Calculations on a 2D slab of TiBr3 (titanium tribromide) (R-3) (2 layers thick) with PBE+D3(BJ) yield a density of states within about 0.2 eV of the Fermi level of 0.733 states/eV per atom, a spin polarisation near the Fermi level of 99.99 % and a largest spin moment on one atom of 0.854 μB.

With WC, we obtain for Sc(Y)^{0} (site 2 of 2) in YScAlN3 (P1) (supercell of 24 atoms) a computed widest gap near the Fermi level of 0.375 eV and a computed gap between filled and empty levels of 0.375 eV.

With DFT (PBE), we obtain for the (110) surface of bcc niobium (9.3 Å thick) a surface energy of 2.05 J/m2. As measured, Nb (Im-3m) has a mean surface energy of 2.1 J/m² (high temperature, near melting point).

With HSE06@PBE, we obtain for alpha-cristobalite silica (P4_12_12) a computed smallest direct gap of 7.431 eV. In experiments on SiO2 (P42/mnm), the optical gap is 8.75 eV (single crystal, 290 K, optical absorption threshold).

Calculations on the (11-20) surface of ZrTiVN3 (P3m1) (9.1 Å thick) with DFT (PBE) (remark: doubtful: it includes the strain energy of another functional's geometry) yield a surface energy of 2.15 J/m2.

Calculations on Pd(Ru) in B2 ruthenium monosilicide (with 6.25% palladium) with DFT (PBEsol) yield a lattice constant a of 2.919 Å, a mean distance from the doped site to its 8 nearest neighbours of 2.570 Å and a change in volume per atom of 0.910 %.

With r2SCAN meta-GGA, we obtain for Cs(Ba) in BaTe2 (barium ditelluride) (I4/mcm) (with 12.5% cesium) a lattice constant a of 7.213 Å, a lattice constant c of 9.302 Å, a mean distance from the doped site to its 8 nearest neighbours of 3.772 Å and a change in volume per atom of 2.048 %.

Calculations on P(Te) (next to 1 Cd and 3 Zn) in ordered Cd0.4Zn0.6Se0.4Te0.6 (R3m) (with 11.1% phosphorus) with DFT (PBE) (remark: doubtful) yield a lattice constant c of 53.79 Å.

With PET-OMat-S (machine-learned potential), we obtain for Sc2AlN3 (P2_1/m) a bulk modulus of 206 GPa.

Calculations on monoclinic LiYO2 (P21/c) with HSE06@PBE yield a computed band gap of 5.88 eV.

Calculations on a vanadium dopant on a titanium site in TiAu2 (I4/mmm) (1-in-9 replacement) with r2SCAN meta-GGA (remark: doubtful: it includes the strain energy of another functional's geometry) yield a substitution energy of 1.03 eV.

Calculations on ordered Na0.5Li0.5Ta0.5Nb0.5S3 (R3) with PBE0@PBE yield a computed band gap of 2.50 eV.

Calculations on a 2D slab of ordered BiCl1.5I1.5 with HSE06@PBE (remark: doubtful) yield an electron affinity of 3.77 eV.

With r2SCAN meta-GGA, we obtain for Ge(Al) (site 2 of 2) in defect chalcopyrite zinc aluminum selenide (with 25% germanium) a lattice constant a of 5.630 Å, a lattice constant c of 10.94 Å, a mean distance from the doped site to its 4 nearest neighbours of 2.539 Å and a change in volume per atom of 2.410 %.

Calculations on Ti2Sn (P6_3/mmc) with DFT (PBE) (remark: doubtful: the average over energy may be far from the value at the Fermi level itself, and can even change the other way) yield a density of states within about 0.4 eV of the Fermi level of 0.900 states/eV per atom.

With DFT (PBEsol), we obtain for B(N) (site 2 of 2) in Nb4CN3 (Cmmm) (with 8.33% boron) a density of states within about 0.4 eV of the Fermi level of 0.394 states/eV per atom.